Simulation summary

| Compound | Space group | System | Method | Remark | Result | observed |
|---|---|---|---|---|---|---|
| B2 CoFe | - | at 7.5 GPa | MACE-MPA-0 (machine-learned potential) | - | volume 11.3 Å³ per atom | CoFe (Pm-3m) at ambient pressure: volume 11.66 Å³/atom (diffraction) |
| NiSi | P63/mmc | - | SCAN | - | computed band gap 0.00 eV | NiSi (Pnma): band gap 0 eV (metallic, no gap) |
| Zr$_2$NbN$_3$ | No. 164 | +2% biaxial strain in the (0001) plane, other dimensions held | GGA-PBEsol | doubtful | energy relative to the unstrained cell 17.22 meV/atom | - |
| La$_{11}$CrNi$_3$Ge$_6$ | No. 8 | - | GGA-PBE | - | lattice constant a 18.63 Å; lattice constant b 4.403 Å; lattice constant c 14.21 Å; β of the conventional cell 106.0 ° | - |
| FeCoNi | No. 156 | +0.5% biaxial strain in the (0001) plane | DFT-LDA | - | net magnetic moment 1.57 μB per atom | unstrained Fe0.333Co0.333Ni0.333 (alloy, Fm-3m): saturation moment per atom 1.702 μB (5 K, SQUID magnetometry) |
| Cd$_4$S$_2$SeTe | No. 156 | P3m1 order with 10% unlike pairs | GGA-PBEsol | - | volume 27.6 Å³ per atom | - |
| SnMoSe4 | P-6m2 | - | optB88-vdW | - | computed band gap 0.00 eV | - |
| ScIn$_3$N$_4$ | No. 221 | -3% biaxial strain in the (001) plane | HSE | - | computed smallest direct gap 2.211 eV | - |
| Ni$_7$SnO$_{12}$ | No. 148 | - | PBE+U | - | largest spin moment on one atom 1.760 μB | - |
| Bi3AlSc2 | P-6m2 | - | GGA-PBEsol | - | density 7.753 g/cm³; mean distance to the nearest neighbour 2.963 Å; lattice constant a 4.274 Å; lattice constant c 10.07 Å; mean distance from the Bi site to its 6 nearest neighbours 2.985 Å | - |
| vacancy-ordered double perovskite cesium tellurium chloride | No. 225 | +1% biaxial strain in the (001) plane | r²SCAN | - | computed band gap 2.84 eV | unstrained Cs2TeCl6 (Fm-3m): optical gap 3.15 eV (powder, 300 K, UV-vis absorption) |
| YPdCd | F-43m | - | r²SCAN | doubtful | density of states within about 0.2 eV of the Fermi level 0.553 states/eV per atom | - |